First-principles data

- ordered Mg0.75Cd0.25O (Pm-3m): DFT-PBEsol static dielectric constant κ 18.1
- calcite-type GaBO3: DFT-PBEsol static dielectric constant κ 10.6
- Mg3PAs (Pmm2), -1.5% biaxial strain in the (010) plane: DFT-PBEsol (remark: doubtful) static dielectric constant κ 12.8
- alpha-HScO2 (Pnma): DFT-PBEsol static dielectric constant κ 13.6
- cubic perovskite BaZrO3, -1.6% biaxial strain in the (110) plane: DFT-PBE static dielectric constant κ 59.4 [measured: unstrained BaZrO3 (perovskite, Pm-3m): static permittivity = 40 (ceramic)]
- ferruccite (NaBF4), +2% biaxial strain in the (001) plane: DFT-PBE static dielectric constant κ 5.6
- Ta2O5 (Cmmm), started as P2/m: DFT-PBEsol (remark: doubtful) static dielectric constant κ 126.5 [measured: Ta2O5 (phase not stated): static permittivity = 25 (bulk material)]
- KH2PO3S (Cm): DFT-PBEsol static dielectric constant κ 6.9
- Ga3AsP2O12 (C2): DFT-PBEsol static dielectric constant κ 6.1
- BeCl2 (P-3m1): PBE+D3 static dielectric constant κ 71.3
- ScSi2TaO8 (I-4m2), -0.75% biaxial strain in the (110) plane: DFT-PBEsol static dielectric constant κ 13.2
- ordered In0.5Ga0.5P (Pmn2_1): DFT-PBE (remark: doubtful) static dielectric constant κ 14.0
- SnSSe (P6_3mc): PBE+D3(BJ) (remark: doubtful) static dielectric constant κ 18.2
- 1T-HfSe2 (P-3m1): PBE+D3(BJ) static dielectric constant κ 45.3 [measured: static permittivity = 38.2 (CdI2 type, in the basal plane, 298 K, infrared reflectance)]
- Al4PSbAs2 (I-4), +1.6% biaxial strain in the (001) plane: DFT-PBEsol (remark: doubtful) static dielectric constant κ 12.2
- ordered Sn0.2Si0.8C (I-4m2), -0.75% biaxial strain in the (001) plane: DFT-PBE (remark: doubtful) static dielectric constant κ 11.2
- CuAlSSe (Pmm2): DFT-PBEsol (remark: doubtful) static dielectric constant κ 9.6
- ordered NaBr0.75Cl0.25 (Pm-3m), at 2 GPa: DFT-PBEsol static dielectric constant κ 5.8
- tetragonal PbTiO3 (P4mm): DFT-PBEsol (remark: doubtful) static dielectric constant κ 77.6 [measured: static permittivity = 200 (ceramic, approximate)]
- wurtzite ZnS: DFT-PBE static dielectric constant κ 9.2 [measured: ZnS (F-43m): static permittivity = 8.9 (300 K, oscillator fit to infrared reflectivity)]
- ScInAl2N4 (P3m1), -1% biaxial strain in the (10-10) plane: DFT-PBEsol static dielectric constant κ 11.2
- wurtzite AlN (P63mc): PBE+D3(BJ) static dielectric constant κ 8.5 [measured: static permittivity = 8.5 (2H)]
- ZrSiC2 (P6_3mc): DFT-PBEsol (remark: doubtful) static dielectric constant κ 26.4
- CdSe (P6_3mc), on the lattice of CdS: DFT-PBEsol (remark: doubtful) static dielectric constant κ 9.6 [measured: unstrained CdSe (P63mc): static permittivity = 9.6 (300 K)]
- HfPtSi (F-43m): DFT-PBE static dielectric constant κ 19.4
- CdZnSSe (Pmm2), at 0.5 GPa: DFT-PBEsol (remark: doubtful) static dielectric constant κ 10.3
- LiNO3 (R-3c): DFT-PBE static dielectric constant κ 8.3
- Ca3PCl3 perovskite: DFT-PBEsol static dielectric constant κ 10.5
- Ba2PCl (R-3m), -1.5% biaxial strain in the (10-10) plane: DFT-PBEsol (remark: doubtful) static dielectric constant κ 16.6
- ZnSe (P4/nmm), +3% biaxial strain in the (001) plane: PBE+D3(BJ) (remark: doubtful) static dielectric constant κ 14.6 [measured: unstrained ZnSe (F-43m): static permittivity = 9.12 (300 K)]
- SiO2 (C2): DFT-PBEsol static dielectric constant κ 3.4 [measured: SiO2 (amorphous, fused quartz): static permittivity = 3.78 (at 1 kHz)]
- ordered Sn0.5Si0.5O2 (Cmmm), +1% biaxial strain in the (001) plane, other dimensions held: DFT-PBEsol static dielectric constant κ 13.4